DFT results

r2SCAN predicts that Mo substituting for Hf in D023 HfAl3 (space group I4/mmm) (1 in 10) has a cell parameter a of 3.959 Å, a lattice parameter c of 16.98 Å, a doped-site bond distance d_avg, averaged over the 12 nearest neighbours of 2.831 Å and a ΔV/V (per-atom volumes) of -1.256 %.

PBEsol gives a substitutional Cd impurity at the In site in InAl2P3 (space group #119) (1 in 5) a cell parameter a of 3.942 Å, a lattice parameter c of 16.94 Å, a doped-site bond distance d_avg, averaged over the 4 nearest neighbours of 2.511 Å and a ΔV/V (per-atom volumes) of -0.199 %.

PBE predicts that TiWAl6 (space group #12) has a cell parameter a of 9.278 Å, a b lattice parameter of 3.801 Å and a lattice parameter c of 7.674 Å.

PBE+D3(BJ) predicts that Ga substituting for W in WS2 (space group P63/mmc) (25% Ga) has a cell parameter a of 3.185 Å, a lattice parameter c of 12.10 Å, a doped-site bond distance d_avg, averaged over the 6 nearest neighbours of 2.397 Å and a ΔV/V (per-atom volumes) of 1.724 %.

PBE gives a substitutional O impurity at the N site (site 2 of 4) in MgZnSi2N4 (space group #4) (1 in 16) a cell parameter a of 5.301 Å, a b lattice parameter of 5.079 Å, a lattice parameter c of 6.467 Å, a doped-site bond distance d_avg, averaged over the 2 nearest neighbours of 1.735 Å and a ΔV/V (per-atom volumes) of 1.702 %.

r2SCAN gives P substituting for As (site 2 of 5) in In3Al2As5 (space group Cm) (1 in 15) a cell parameter a of 13.85 Å, a b lattice parameter of 4.180 Å, a lattice parameter c of 10.25 Å, a doped-site bond distance d_avg, averaged over the 4 nearest neighbours of 2.515 Å and a ΔV/V (per-atom volumes) of -0.702 %.

PBEsol predicts that a substitutional N impurity at the O site (site 4 of 4) in HfZrO4 (space group #11) (6.25% N) has a cell parameter a of 6.258 Å, a b lattice parameter of 3.573 Å, a lattice parameter c of 6.275 Å, a doped-site bond distance d_avg, averaged over the 2 nearest neighbours of 2.081 Å and a ΔV/V (per-atom volumes) of 0.695 %.

PBEsol gives Ni substituting for Co in Co2ZrSi2 (space group I4/mmm) (1 in 10) a cell parameter a of 3.703 Å, a lattice parameter c of 9.609 Å, a doped-site bond distance d_avg, averaged over the 4 nearest neighbours of 2.243 Å and a ΔV/V (per-atom volumes) of 0.161 %.

PBEsol predicts that Ti2Ga (space group #194) has a cell parameter a of 4.480 Å and a lattice parameter c of 5.391 Å. Measurements on Ti2Ga (P63/mmc) find a = 4.514 Å (B8_2 (Ni2In type)).

LDA gives a substitutional Se impurity at the Cl site in K2ClBr (space group #166) (25% Se) a cell parameter a of 4.489 Å, a lattice parameter c of 21.30 Å, a doped-site bond distance d_avg, averaged over the 6 nearest neighbours of 3.164 Å and a ΔV/V (per-atom volumes) of 2.438 %.

r2SCAN gives HfSnTe2Se2 (space group #5) a cell parameter a of 8.939 Å, a b lattice parameter of 11.14 Å, a lattice parameter c of 6.369 Å, a D_calc of 5.341 g cm⁻³, a mean nearest-neighbour (NN) spacing of 2.600 Å and an average distance d_avg from Te to the 2 nearest atoms of 2.750 Å.

PBEsol gives a substitutional O impurity at the S site in rock-salt SrS (1 in 16) a cell parameter a of 5.932 Å, a doped-site bond distance d_avg, averaged over the 6 nearest neighbours of 2.797 Å and a ΔV/V (per-atom volumes) of -2.251 %.

PBEsol predicts that a substitutional Ag impurity at the Hg site in Cs2HgS2 (space group #14) (1 in 6) has a cell parameter a of 4.453 Å, a b lattice parameter of 10.16 Å, a lattice parameter c of 7.941 Å, a doped-site bond distance d_avg, averaged over the 2 nearest neighbours of 2.274 Å and a ΔV/V (per-atom volumes) of -0.667 %.

PBEsol gives NiAl7 (space group #69) a cell parameter a of 5.548 Å, a b lattice parameter of 5.570 Å, a lattice parameter c of 15.48 Å, a D_calc of 3.437 g cm⁻³, a mean nearest-neighbour (NN) spacing of 2.698 Å and an average distance d_avg from Ni to the 12 nearest atoms of 2.708 Å.

r2SCAN predicts that Ta2NbC3 (space group #164) has a cell parameter a of 3.158 Å and a lattice parameter c of 7.749 Å.

PBEsol predicts that a substitutional Pb impurity at the Ga site in ThGa2 (space group #191) (under -0.75% of biaxial strain in the (0001) plane, 1 in 16) has a cell parameter a of 4.188 Å, a lattice parameter c of 4.268 Å, a doped-site bond distance d_avg, averaged over the 3 nearest neighbours of 2.577 Å and a ΔV/V (per-atom volumes) of 1.094 %.

PBEsol predicts that a substitutional Al impurity at the Ge site (site 2 of 2) in Ge2SiN4 (space group #11) (1 in 8) has a cell parameter a of 7.881 Å, a b lattice parameter of 3.017 Å, a lattice parameter c of 7.919 Å, a doped-site bond distance d_avg, averaged over the 4 nearest neighbours of 1.844 Å and a ΔV/V (per-atom volumes) of 0.270 %.

rev-vdW-DF2 predicts that Ga2Se2Te (space group #166) has a cell parameter a of 3.806 Å, a lattice parameter c of 28.44 Å, a D_calc of 5.934 g cm⁻³, a mean nearest-neighbour (NN) spacing of 2.616 Å and an average layer spacing d_avg of 9.481 Å.

PBE predicts that a substitutional Mn impurity at the Co site in fluorite-type CoSi2 (1 in 8) has a cell parameter a of 5.390 Å, a doped-site bond distance d_avg, averaged over the 8 nearest neighbours of 2.361 Å and a ΔV/V (per-atom volumes) of 1.050 %.

PBEsol predicts that a substitutional As impurity at the P site (next to 3 Al and 1 In) in In2AlN2P (space group #156) (1 in 6) has a cell parameter a of 3.606 Å, a lattice parameter c of 17.93 Å, a doped-site bond distance d_avg, averaged over the 4 nearest neighbours of 2.418 Å and a ΔV/V (per-atom volumes) of 0.679 %.

PBEsol gives Cl substituting for S in Cu2ZnSnS4 (space group I-4) (12.5% Cl) a cell parameter a of 5.423 Å, a lattice parameter c of 10.93 Å, a doped-site bond distance d_avg, averaged over the 4 nearest neighbours of 2.590 Å and a ΔV/V (per-atom volumes) of 3.040 %.

PBEsol predicts that MgCoF4 (space group #65) has a cell parameter a of 6.567 Å, a b lattice parameter of 6.594 Å, a lattice parameter c of 3.126 Å, a D_calc of 3.907 g cm⁻³, a mean nearest-neighbour (NN) spacing of 1.998 Å and a min. internuclear distance of 1.984 Å.

PBEsol predicts that beta-WP2 has a cell parameter a of 3.149 Å, a b lattice parameter of 11.13 Å, a lattice parameter c of 4.954 Å, a D_calc of 9.399 g cm⁻³, a mean nearest-neighbour (NN) spacing of 2.265 Å and a min. internuclear distance of 2.161 Å. As measured, it has a = 3.164, c = 4.98 Å (orthorhombic Cmc2_1, powder X-ray diffraction, on the paper's own axes) and a density of 9.17 g/cm³ (MoP2 type).

PBE+D3(BJ) predicts that a substitutional Cl impurity at the S site in Janus SnSSe (1 in 9) has a cell parameter a of 3.772 Å, a lattice parameter c of 5.898 Å, a doped-site bond distance d_avg, averaged over the 3 nearest neighbours of 2.805 Å and a ΔV/V (per-atom volumes) of 0.850 %.